Calculated properties

tetragonal ordered Hf0.75Zr0.25O2 (P-4m2, no. 115), -3% biaxial strain in the (001) plane
functional: mBJ
remark: doubtful
hole effective mass (harmonic mean over directions): 1.496 m₀

tetragonal RbGaCuAs2 (P-4m2, no. 115)
functional: r²SCAN+SOC
remark: doubtful
density of states within about 0.2 eV of the Fermi energy: 0.193 states/eV per atom

monoclinic SrPSe3 (P2_1/c, no. 14)
functional: DFT (PBE)
a: 7.122 Å
lattice parameter b: 7.896 Å
unit cell dimension c: 12.00 Å
mass density: 4.246 g/cm³
mean NN distance: 2.409 Å
interaxial angle β in the conventional cell: 124.5 deg
experiment: a = 6.963 Å (single crystal, single-crystal X-ray diffraction, on the paper's own axes)

Cd3BeSe3Te (P3m1)
functional: DFT (PBEsol)
remark: doubtful
average electronic part of the relative permittivity: 7.767
isotropically averaged refractive index n(λ → ∞): 2.787

ordered W0.5Mo0.5S2, sheet, +2% uniaxial strain in its plane, at right angles to a shortest lattice vector
functional: DFT (PBEsol)
E_vac − E_CBM: 4.2 eV

monoclinic NbVO5 (Cm, no. 8), -2.4% biaxial strain in the (001) plane
functional: DFT (PBEsol)
remark: doubtful
hole effective mass (harmonic mean over directions): 2.120 m₀

cubic ordered W0.5Mo0.5O3 (Fm-3m, no. 225), +1.2% biaxial strain in the (001) plane
functional: DFT (PBE)
ΔE vs. the undeformed cell: 4.188 meV/atom
⟨σ∥⟩ (tension positive): 6.122 GPa

Gd2Au2GaP (P-6m2)
functional: DFT (PBEsol)
total DOS at the Fermi energy: 0.610 states/eV per atom
largest local spin magnetic moment μ_spin: 6.973 Bohr magnetons

fluorite-type PtAl2 (Fm-3m, no. 225)
functional: DFT (PBEsol)
density of states within about 0.2 eV of the Fermi energy: 0.391 states/eV per atom
⟨vF⟩: 9.925 10⁵ m/s

Ag2Sn3 (P-3m1), -3% uniaxial strain along [11-20], other dimensions held
functional: PET-OMat-S (machine-learned potential)
remark: doubtful: it relaxed to a cell whose proportions differ from the given one's by over 8%
ΔE vs. the undeformed cell: 4.230 meV/atom
axial stress under uniaxial loading (tensile positive): -1.896 GPa

orthorhombic TiMoS5 (Pmn2_1, no. 31)
functional: PET-MAD-S 1.6 (machine-learned potential)
remark: doubtful: it relaxed to a cell whose proportions differ from the given one's by over 8%
volume: 26 Å³ per atom

orthorhombic La2ScCr (Pmm2, no. 25)
functional: DFT (LDA)
remark: doubtful
⟨vF⟩: 1.854 10⁵ m/s

rhombohedral Li2TaNbO6 (R3, no. 146), -2.25% biaxial strain in the (11-20) plane, other dimensions held
functional: HSE06@PBE
computed minimum direct energy gap: 5.641 eV

monoclinic ordered TiSi0.5Ge0.5 (C2/m, no. 12)
functional: DFT (PBE)
remark: without LO-TO splitting
highest phonon wavenumber at q = 0 (without LO–TO splitting): 362 cm^-1

MgTl2C2 (P-3m1)
functional: revPBE+D3(BJ)
heat of formation: 1.2 eV atom⁻¹

tetragonal SrCaZr2O6 (P4/mmm, no. 123)
functional: DFT (PBEsol)
heat of formation: -3.3 eV atom⁻¹

rhombohedral La2Ag4ZnGa (R-3m, no. 166)
functional: DFT (PBE)
density of states within about 0.2 eV of the Fermi energy: 0.522 states/eV per atom

hexagonal PtNiGe (P6_3/mmc, no. 194)
functional: DFT (PBEsol)
density of states within about 0.2 eV of the Fermi energy: 0.602 states/eV per atom

trigonal Mg3CdZn2O6 (P3m1, no. 156), -1% biaxial strain in the (0001) plane
functional: DFT (PBE)
εzz (z normal to the (0001) plane): 0.953 %

orthorhombic SrHfO3 (Imma, no. 74), -1% uniaxial strain along [100]
functional: PET-MAD-S 1.6 (machine-learned potential)
volume: 14 Å³ per atom

GeSiO4 (P21212), at 4 GPa
functional: rigid-ion Morse (force field)
volume: 9 Å³ per atom

HfTiN2 (P-3m1)
functional: PET-OMat-S (machine-learned potential)
volume: 11 Å³ per atom

monoclinic CrMoN2 (Cc, no. 9)
functional: DFT (LDA)
remark: doubtful
density of states within about 0.4 eV of the Fermi energy: 0.510 states/eV per atom

hexagonal RbC8 (P6/mmm, no. 191), -2% biaxial strain in the (0001) plane
functional: DFT (PBEsol)
a: 4.859 Å
mass density: 2.606 g/cm³
mean NN distance: 1.597 Å
shortest Rb–X distance (X in the first shell): 3.157 Å
maximum first-shell Rb–neighbour separation r_max: 3.157 Å
εzz (z normal to the (0001) plane): 1.645 %

rhombohedral Zr3Si3N8 (R3, no. 146)
functional: PET-OMat-S (machine-learned potential)
heat of formation: -1.2 eV atom⁻¹

rhombohedral Sn2CGe (R3m, no. 160)
functional: PET-MAD-S 1.6 (machine-learned potential)
minimum optical phonon frequency ω_min at the Γ point (imaginary modes negative): 63.36 cm^-1

α-LiAlO2 (R-3m, no. 166), -1.5% uniaxial strain along [0001], other dimensions held
functional: HSE06@PBE
computed minimum direct energy gap: 8.223 eV

orthorhombic ZrTa2Si6 (C222, no. 21)
functional: DFT (PBE)
volume: 15 Å³ per atom

GeSb2S4, sheet
functional: LDA (VWN)
remark: doubtful: the gap is so narrow that the bands may be crossed or inverted
computed minimum direct energy gap: 0.379 eV

rhombohedral CaCo4O8 (R-3m, no. 166), +2% uniaxial strain along [0001]
functional: DFT (PBEsol)
avg. transverse strain εT: -0.208 %

Pb2SnTiO6 (P4mm)
functional: DFT (PBE)
electron band mass: 0.49 m₀

monoclinic In2YAl3N6 (Cm, no. 8), +1% biaxial strain in the (001) plane
functional: DFT (PBEsol)
electron band mass: 0.20 m₀